DFT results

1. Sn2Ba3O7 in I4/mmm: DFT-r2SCAN formation energy per atom -2.55 eV per atom
2. ordered Mg0.5Cd0.5S in P-4m2: r2SCAN+rVV10 formation energy per atom -1.21 eV per atom
3. rock-salt magnesium monoxide: DFT-HSE06 formation energy per atom -2.80 eV per atom [expt.: formation enthalpy = -601.7 kJ/mol, or -3.118 eV/atom (298 K, Kubaschewski thermochemical tables)]
4. ZrTe5 in Cmcm: optB86b-vdW formation energy per atom -0.49 eV per atom
5. Cu3Mg2SbO6 in R-3c: DFT-r2SCAN formation energy per atom -1.70 eV per atom
6. Cd2Sb2AsCl in C2/c: r2SCAN+rVV10 formation energy per atom -0.39 eV per atom
7. MoGeSi in I4mm: DFT-r2SCAN formation energy per atom -0.26 eV per atom
8. Zn2BO4H in P21: DFT-r2SCAN formation energy per atom -1.84 eV per atom [expt.: formation enthalpy = -3030 kJ/mol for Zn4B2H2O8 (powder, solution calorimetry in hydrochloric acid)]
9. Ca3PdSi3 in C2/m: DFT-r2SCAN formation energy per atom -0.69 eV per atom
10. AuSc3O in I4/mcm: r2SCAN+rVV10 formation energy per atom -1.81 eV per atom
11. SnMnCa2O6 in P21/c: r2SCAN+U formation energy per atom -2.55 eV per atom
12. MgTiN2 in R-3m: DFT-r2SCAN formation energy per atom -1.56 eV per atom